Simulation summary

1. RhNiPt2Al4 (Imm2), -1.6% uniaxial strain along [010]: r²SCAN average volume per atom 13.5 Å³ per atom
2. D022 tantalum trialuminide: OFR2 average volume per atom 15.5 Å³ per atom [observed: volume = 15.75 Å³/atom (293 K, diffraction)]
3. F6GeNaRb (P312): HSE06 average volume per atom 17.7 Å³ per atom
4. Ca3Bi2 (tricalcium dibismuthide) (R-3c): r²SCAN average volume per atom 39.2 Å³ per atom
5. C3N2NbSi4 (R-3m): r²SCAN average volume per atom 9.0 Å³ per atom
6. Ge2Li2Se3 (C2/m): MS2 average volume per atom 23.1 Å³ per atom
7. hafnium tin selenide HfSn4Se10 (P-3m1): SevenNet-l3i5+D3(BJ) (machine-learned potential) average volume per atom 25.9 Å³ per atom
8. Ni-Ag-In compound Ni5AgIn9 (P31m), under biaxial strain of +1% in the (0001) plane: HSE06 average volume per atom 18.6 Å³ per atom
9. Ti-Pd-Cu compound Ti4PdCu (P4/mmm): vdW-DF3-opt1 average volume per atom 15.3 Å³ per atom
10. rock-salt cadmium(II) telluride, under biaxial strain of +1.5% in the (111) plane: r²SCAN average volume per atom 28.6 Å³ per atom [observed: unstrained CdTe (F-43m): volume = 34.01 Å³/atom (diffraction)]
11. BrIrSe (Pmmn), at 3 gigapascals: r2SCAN+rVV10 average volume per atom 21.7 Å³ per atom
12. Y-Ni-Zn compound Y3Ni4Zn2 (C2/m): MACE-MPA-0 (machine-learned potential) average volume per atom 17.5 Å³ per atom
13. Ba2ZnO3 (Immm), -1% uniaxial strain along [100]: r²SCAN average volume per atom 17.5 Å³ per atom [observed: unstrained Ba2ZnO3 (C2/c): volume = 17.36 Å³/atom (diffraction)]
14. strontium cadmium phosphide SrCd2P2 (P-3m1): r²SCAN average volume per atom 24.0 Å³ per atom
15. cubic caesium lead chloride (Pm-3m), under biaxial strain of +1% in the (001) plane: vdW-DF-C09 average volume per atom 36.0 Å³ per atom [observed: unstrained CsPbCl3 (Pm-3m): volume = 35.22 Å³/atom (diffraction)]
16. CuPt-ordered AsGa2P, at 2 gigapascals: GFN1-xTB (tight binding) average volume per atom 22.5 Å³ per atom
17. Ag3AsCd2O6 (C2/m): r²SCAN average volume per atom 14.1 Å³ per atom
18. B3Ga2N3P2 (I-4m2), at 9 gigapascals: r²SCAN (remark: doubtful: the cell's symmetry or starting geometry may have kept it from a lower structure) average volume per atom 9.7 Å³ per atom
19. SiP2O7 (silicon diphosphate) (P6_3/m): PBEsol average volume per atom 11.7 Å³ per atom [observed: SiP2O7 (P21/c): volume = 11.01 Å³/atom (diffraction)]
20. MnCo4In3 (R-3m), +0.5% biaxial strain in the (0001) plane: PBEsol average volume per atom 13.8 Å³ per atom
21. Nb-Al compound Nb3Al2 (P4/mbm), at 10 gigapascals: PBEsol average volume per atom 15.9 Å³ per atom
22. Ag2CdSe2SiTe2 (Fmm2): PET-OMAD-S (machine-learned potential) average volume per atom 27.8 Å³ per atom
23. C3Ge3Si4 (Cm): PBEsol average volume per atom 14.1 Å³ per atom
24. BTe (P-3m1): r2SCAN+D3(BJ) average volume per atom 21.0 Å³ per atom